Computed values

According to DFT-PBEsol, tetragonal SnIn<sub>2</sub>S (No. 122) has a G<sub>VRH</sub> of 16.08 GPa, a Hill-averaged Young's modulus of 42.83 GPa, an elastic constant C<sub>11</sub> of 53.24 GPa, an elastic constant C<sub>12</sub> of 37.36 GPa, an elastic constant C<sub>13</sub> of 35.50 GPa and an elastic constant C<sub>33</sub> of 58.77 GPa.
At the DFT-PBEsol level, calcite-type scandium borate (No. 167) shows a G<sub>VRH</sub> of 80.77 GPa, a Hill-averaged Young's modulus of 209.6 GPa, an elastic constant C<sub>11</sub> of 339.6 GPa, an elastic constant C<sub>12</sub> of 137.1 GPa, an elastic constant C<sub>13</sub> of 113.4 GPa and an elastic constant C<sub>33</sub> of 203.9 GPa.
At the MACE-MPA-0 (machine-learned potential) level, monoclinic Al<sub>2</sub>YCu<sub>3</sub>O<sub>6</sub> (No. 12) shows a G<sub>VRH</sub> of 60.00 GPa, a Hill-averaged Young's modulus of 157.5 GPa, a highest zone-center phonon frequency of the computed cell of 709.9 1/cm, a Poisson's ratio (Voigt–Reuss–Hill average) of 0.312, an isotropic aggregate V<sub>P</sub> of 6.628 km/s and a transverse elastic wave velocity in the polycrystal of 3.464 km/s.
At the PET-OMAD-S (machine-learned potential) level, trigonal V<sub>2</sub>Na<sub>2</sub>MgBaO<sub>8</sub> (No. 147) shows a G<sub>VRH</sub> of 33.64 GPa, a Hill-averaged Young's modulus of 87.29 GPa, an elastic constant C<sub>11</sub> of 121.3 GPa, an elastic constant C<sub>12</sub> of 58.51 GPa, an elastic constant C<sub>13</sub> of 40.00 GPa and an elastic constant C<sub>33</sub> of 127.7 GPa.
According to PET-OMat-S (machine-learned potential), monoclinic nickel niobate (No. 12) has a G<sub>VRH</sub> of 27.04 GPa, a Hill-averaged Young's modulus of 74.75 GPa, a Poisson's ratio (Voigt–Reuss–Hill average) of 0.382, an isotropic aggregate V<sub>P</sub> of 5.356 km/s, a transverse elastic wave velocity in the polycrystal of 2.341 km/s and a Θ<sub>D</sub> (elastic) of 337.0 K.
At the DFT-PBEsol level, BaZrP2O8 (P-3m1) shows a G<sub>VRH</sub> of 40.85 GPa, a Hill-averaged Young's modulus of 102.7 GPa, an elastic constant C<sub>11</sub> of 161.8 GPa, an elastic constant C<sub>12</sub> of 76.38 GPa, an elastic constant C<sub>13</sub> of 31.60 GPa and an elastic constant C<sub>33</sub> of 83.82 GPa.
According to PET-OMAD-S (machine-learned potential), HgGa4As4S (R3m) has a G<sub>VRH</sub> of 32.54 GPa, a Hill-averaged Young's modulus of 83.10 GPa, an elastic constant C<sub>11</sub> of 109.7 GPa, an elastic constant C<sub>12</sub> of 38.60 GPa, an elastic constant C<sub>13</sub> of 33.79 GPa and an elastic constant C<sub>33</sub> of 127.7 GPa.
At the MACE-MPA-0 (machine-learned potential) level, cubic CoRu<sub>7</sub> (No. 225) shows a G<sub>VRH</sub> of 189.3 GPa, a Hill-averaged Young's modulus of 469.1 GPa, an elastic constant C<sub>11</sub> of 476.2 GPa, an elastic constant C<sub>12</sub> of 211.4 GPa, an elastic constant C<sub>44</sub> of 240.5 GPa and a Poisson's ratio (Voigt–Reuss–Hill average) of 0.239.
At the DFT-PBEsol level, tetragonal AuCuBeSiSe<sub>4</sub> (No. 82) shows a G<sub>VRH</sub> of 24.51 GPa, a Hill-averaged Young's modulus of 66.25 GPa, a highest zone-center phonon frequency of the computed cell of 493.6 1/cm, a Poisson's ratio (Voigt–Reuss–Hill average) of 0.352, an isotropic aggregate V<sub>P</sub> of 4.157 km/s and a transverse elastic wave velocity in the polycrystal of 1.988 km/s.
According to PET-OMAD-S (machine-learned potential), hexagonal Ga<sub>2</sub>PdAgTi<sub>2</sub> (No. 187) has a G<sub>VRH</sub> of 49.58 GPa, a Hill-averaged Young's modulus of 132.0 GPa, an elastic constant C<sub>11</sub> of 234.3 GPa, an elastic constant C<sub>12</sub> of 110.2 GPa, an elastic constant C<sub>13</sub> of 80.52 GPa and an elastic constant C<sub>33</sub> of 180.7 GPa.
According to PET-OMat-S (machine-learned potential), tetragonal Ir<sub>8</sub>MoCr (No. 83) has a G<sub>VRH</sub> of 193.9 GPa, a Hill-averaged Young's modulus of 483.9 GPa, an elastic constant C<sub>11</sub> of 552.2 GPa, an elastic constant C<sub>12</sub> of 180.8 GPa, an elastic constant C<sub>13</sub> of 230.0 GPa and an elastic constant C<sub>33</sub> of 495.4 GPa.
According to PET-OMAD-S (machine-learned potential), monoclinic Ca<sub>4</sub>PNBr<sub>2</sub> (No. 10) has a G<sub>VRH</sub> of 29.54 GPa, a Hill-averaged Young's modulus of 72.77 GPa, a Poisson's ratio (Voigt–Reuss–Hill average) of 0.232, an isotropic aggregate V<sub>P</sub> of 5.064 km/s, a transverse elastic wave velocity in the polycrystal of 2.992 km/s and a Θ<sub>D</sub> (elastic) of 347.2 K.
According to MACE-MPA-0 (machine-learned potential), Au3AgCu2 (P4/mmm) has a G<sub>VRH</sub> of 30.15 GPa, a Hill-averaged Young's modulus of 83.46 GPa, an elastic constant C<sub>11</sub> of 150.1 GPa, an elastic constant C<sub>12</sub> of 95.83 GPa, an elastic constant C<sub>13</sub> of 113.1 GPa and an elastic constant C<sub>33</sub> of 135.9 GPa.
At the MACE-MPA-0 (machine-learned potential) level, orthorhombic VW<sub>3</sub> (No. 63) shows a G<sub>VRH</sub> of 121.9 GPa, a Hill-averaged Young's modulus of 325.4 GPa, a Poisson's ratio (Voigt–Reuss–Hill average) of 0.335, an isotropic aggregate V<sub>P</sub> of 5.513 km/s, a transverse elastic wave velocity in the polycrystal of 2.749 km/s and a Θ<sub>D</sub> (elastic) of 368.3 K.
At the MACE-MPA-0 (machine-learned potential) level, monoclinic AlAgGeSe<sub>2</sub>S<sub>2</sub> (No. 5) shows a G<sub>VRH</sub> of 15.93 GPa, a Hill-averaged Young's modulus of 41.22 GPa, a highest zone-center phonon frequency of the computed cell of 407.5 1/cm, a ΔE<sub>mix</sub> vs. I-4 AgAlGeSe<sub>4</sub> and I-4 AgAlGeS<sub>4</sub> of 6.942 meV atom⁻¹, a Poisson's ratio (Voigt–Reuss–Hill average) of 0.294 and an isotropic aggregate V<sub>P</sub> of 3.618 km/s.
At the PET-OMat-S+D3(BJ) (machine-learned potential) level, rhombohedral Zn<sub>4</sub>RbP<sub>3</sub> (No. 166) shows a G<sub>VRH</sub> of 30.99 GPa, a Hill-averaged Young's modulus of 78.34 GPa, an elastic constant C<sub>11</sub> of 115.7 GPa, an elastic constant C<sub>12</sub> of 42.61 GPa, an elastic constant C<sub>13</sub> of 27.03 GPa and an elastic constant C<sub>33</sub> of 83.56 GPa.
At the DFT-PBEsol level, triclinic AlGaInBAs<sub>3</sub>N (No. 1) shows a G<sub>VRH</sub> of 48.31 GPa, a Hill-averaged Young's modulus of 123.5 GPa, a highest zone-center phonon frequency of the computed cell of 849.0 1/cm, a ΔE<sub>mix</sub> vs. I-4 InGaAlBAs<sub>4</sub> and I-4 InGaAlBN<sub>4</sub> of 94.43 meV atom⁻¹, a Poisson's ratio (Voigt–Reuss–Hill average) of 0.279 and an isotropic aggregate V<sub>P</sub> of 5.430 km/s.
According to DFT-PBEsol, hexagonal CuZnV<sub>4</sub>C<sub>2</sub> (No. 187) has a G<sub>VRH</sub> of 86.93 GPa, a Hill-averaged Young's modulus of 225.1 GPa, an elastic constant C<sub>11</sub> of 327.7 GPa, an elastic constant C<sub>12</sub> of 124.5 GPa, an elastic constant C<sub>13</sub> of 114.8 GPa and an elastic constant C<sub>33</sub> of 287.0 GPa.
According to PET-OMat-S (machine-learned potential), cubic PtAg<sub>3</sub>Yb<sub>4</sub>Sb<sub>4</sub> (No. 215) has a G<sub>VRH</sub> of 16.06 GPa, a Hill-averaged Young's modulus of 44.43 GPa, a highest zone-center phonon frequency of the computed cell of 151.0 1/cm, a ΔE<sub>mix</sub> vs. F-43m YbPtSb and F-43m YbAgSb of 2.114 meV atom⁻¹, a Poisson's ratio (Voigt–Reuss–Hill average) of 0.383 and an isotropic aggregate V<sub>P</sub> of 2.990 km/s.
According to MACE-MPA-0 (machine-learned potential), AgSeO4 (No. 2) has a G<sub>VRH</sub> of 9.86 GPa, a Hill-averaged Young's modulus of 24.93 GPa, a Poisson's ratio (Voigt–Reuss–Hill average) of 0.264, an isotropic aggregate V<sub>P</sub> of 2.734 km/s, a transverse elastic wave velocity in the polycrystal of 1.548 km/s and a Θ<sub>D</sub> (elastic) of 199.8 K.
According to MACE-MPA-0 (machine-learned potential), Hf2Ru6C (Fm-3m) has a G<sub>VRH</sub> of 90.10 GPa, a Hill-averaged Young's modulus of 240.7 GPa, an elastic constant C<sub>11</sub> of 318.7 GPa, an elastic constant C<sub>12</sub> of 207.7 GPa, an elastic constant C<sub>44</sub> of 124.7 GPa and a Poisson's ratio (Voigt–Reuss–Hill average) of 0.336.
At the PET-MAD-S 1.6 (machine-learned potential) level, tetragonal InSn<sub>2</sub>Au (No. 123) shows a G<sub>VRH</sub> of 9.32 GPa, a Hill-averaged Young's modulus of 26.63 GPa, a Poisson's ratio (Voigt–Reuss–Hill average) of 0.428, an isotropic aggregate V<sub>P</sub> of 2.763 km/s, a transverse elastic wave velocity in the polycrystal of 0.981 km/s and a Θ<sub>D</sub> (elastic) of 115.8 K.
According to MACE-MPA-0 (machine-learned potential), monoclinic Al<sub>3</sub>Cu<sub>2</sub>Co (No. 12) has a G<sub>VRH</sub> of 52.75 GPa, a Hill-averaged Young's modulus of 141.7 GPa, a highest zone-center phonon frequency of the computed cell of 341.2 1/cm, a Poisson's ratio (Voigt–Reuss–Hill average) of 0.343, an isotropic aggregate V<sub>P</sub> of 6.126 km/s and a transverse elastic wave velocity in the polycrystal of 2.993 km/s.
At the DFT-PBEsol level, Fr2CuF5 (P4/mmm) (remark: doubtful) shows a G<sub>VRH</sub> of 10.66 GPa, a Hill-averaged Young's modulus of 27.85 GPa, an elastic constant C<sub>11</sub> of 40.10 GPa, an elastic constant C<sub>12</sub> of 6.85 GPa, an elastic constant C<sub>13</sub> of 21.59 GPa and an elastic constant C<sub>33</sub> of 40.28 GPa.
According to DFT-PBEsol, orthorhombic gallium(III) oxide (No. 58) has a G<sub>VRH</sub> of 23.84 GPa, a Hill-averaged Young's modulus of 51.00 GPa, a Poisson's ratio (Voigt–Reuss–Hill average) of 0.070, an isotropic aggregate V<sub>P</sub> of 3.474 km/s and a transverse elastic wave velocity in the polycrystal of 2.362 km/s. As measured, Ga2O3 (C2/m) has a shear modulus of 79.9 GPa (single crystal, resonant ultrasound spectroscopy). As measured, Ga2O3 (β, C2/m) has a Young's modulus of 261 GPa (single crystal, thin suspended crystal, nanomechanical resonator) and a Poisson's ratio of 0.295 (single crystal).
At the MACE-MPA-0 (machine-learned potential) level, rhombohedral ZrBi<sub>2</sub>MgO<sub>6</sub> (No. 148) shows a G<sub>VRH</sub> of 51.53 GPa, a Hill-averaged Young's modulus of 129.8 GPa, an elastic constant C<sub>11</sub> of 181.2 GPa, an elastic constant C<sub>12</sub> of 79.36 GPa, an elastic constant C<sub>13</sub> of 39.08 GPa and an elastic constant C<sub>33</sub> of 145.9 GPa.
According to MACE-MPA-0 (machine-learned potential), hexagonal Al<sub>3</sub>NiSc<sub>3</sub>Si<sub>2</sub> (No. 189) has a G<sub>VRH</sub> of 70.24 GPa, a Hill-averaged Young's modulus of 171.3 GPa, an elastic constant C<sub>11</sub> of 174.3 GPa, an elastic constant C<sub>12</sub> of 58.16 GPa, an elastic constant C<sub>13</sub> of 65.93 GPa and an elastic constant C<sub>33</sub> of 190.0 GPa.
According to DFT-PBEsol, In3GaB2As6 (P3m1) has a G<sub>VRH</sub> of 33.05 GPa, a Hill-averaged Young's modulus of 85.52 GPa, an elastic constant C<sub>11</sub> of 105.7 GPa, an elastic constant C<sub>12</sub> of 45.12 GPa, an elastic constant C<sub>13</sub> of 40.81 GPa and an elastic constant C<sub>33</sub> of 167.3 GPa.
At the PET-OMat-S (machine-learned potential) level, rhombohedral SnHfS<sub>2</sub> (No. 166) shows a G<sub>VRH</sub> of 39.28 GPa, a Hill-averaged Young's modulus of 95.35 GPa, an elastic constant C<sub>11</sub> of 111.5 GPa, an elastic constant C<sub>12</sub> of 30.19 GPa, an elastic constant C<sub>13</sub> of 15.86 GPa and an elastic constant C<sub>33</sub> of 155.0 GPa.
At the SevenNet-l3i5 (machine-learned potential) level, cubic Ta<sub>2</sub>Mg<sub>2</sub>O<sub>7</sub> (No. 227) shows a G<sub>VRH</sub> of 82.67 GPa, a Hill-averaged Young's modulus of 209.3 GPa, an elastic constant C<sub>11</sub> of 269.4 GPa, an elastic constant C<sub>12</sub> of 89.15 GPa, an elastic constant C<sub>44</sub> of 78.05 GPa and a Poisson's ratio (Voigt–Reuss–Hill average) of 0.266.
At the MACE-MPA-0 (machine-learned potential) level, rhombohedral SnIn<sub>2</sub>Sb (No. 160) shows a G<sub>VRH</sub> of 8.13 GPa, a Hill-averaged Young's modulus of 22.47 GPa, an elastic constant C<sub>11</sub> of 38.55 GPa, an elastic constant C<sub>12</sub> of 23.40 GPa, an elastic constant C<sub>13</sub> of 30.78 GPa and an elastic constant C<sub>33</sub> of 47.14 GPa.
At the DFT (LDA) level, hexagonal TlAgS (No. 187) shows a G<sub>VRH</sub> of 13.72 GPa, a Hill-averaged Young's modulus of 38.10 GPa, a Poisson's ratio (Voigt–Reuss–Hill average) of 0.389, an isotropic aggregate V<sub>P</sub> of 2.956 km/s, a transverse elastic wave velocity in the polycrystal of 1.262 km/s and a Θ<sub>D</sub> (elastic) of 151.3 K.